According to r²SCAN+D3(BJ), C<sub>6</sub>H<sub>22</sub>Br<sub>4</sub>N<sub>2</sub>Sn [P-1] (at a pressure of 3 GPa) (remark: without LO-TO splitting) has a top optical phonon of 3225 cm-1.
At the rev-vdW-DF2 level, AlGa<sub>3</sub>SSe<sub>3</sub> [P3m1] shows an energy of formation of -0.6 eV/atom.
According to optPBE-vdW, FNa<sub>2</sub>S<sub>2</sub>V [C2/m] (under +3.38% shear between [010] and [100]) has a density of states within about 0.4 eV of the Fermi level of 0.431 states/eV per atom and a largest spin moment on one atom of 1.518 μB.
At the DFT-LDA level, K2SeCl4I2 [I4/mmm] shows a hole mass (harmonic mean over directions) of 0.814 m_e.
At the SevenNet-l3i5 (machine-learned potential) level, SrCu2GeS4 [P3221] (+1.5% uniaxial strain along [11-20]) shows a volume of 21 Å³/atom. As measured, unstrained SrCu2GeS4 (P32) has a volume of 20.81 Å³/atom (diffraction).
According to MACE-MPA-0 (machine-learned potential), In<sub>2</sub>N<sub>5</sub>Sc<sub>2</sub>Y [Immm] has an energy relative to the Imm2 order of -6.416 meV/atom.
According to MACE-MPA-0 (machine-learned potential), V5CrRu4 [P4/mmm] has an elastic constant C44 of 91.22 GPa, a Poisson's ratio (Hill average) of 0.346, a longitudinal speed of sound in a polycrystal of 6.262 km/s, a transverse speed of sound in a polycrystal of 3.040 km/s and an elastic Debye temperature of 428.3 K.
According to GGA-PBEsol, K2CdGeSe3S [P2] has an energy of formation of -0.8 eV/atom.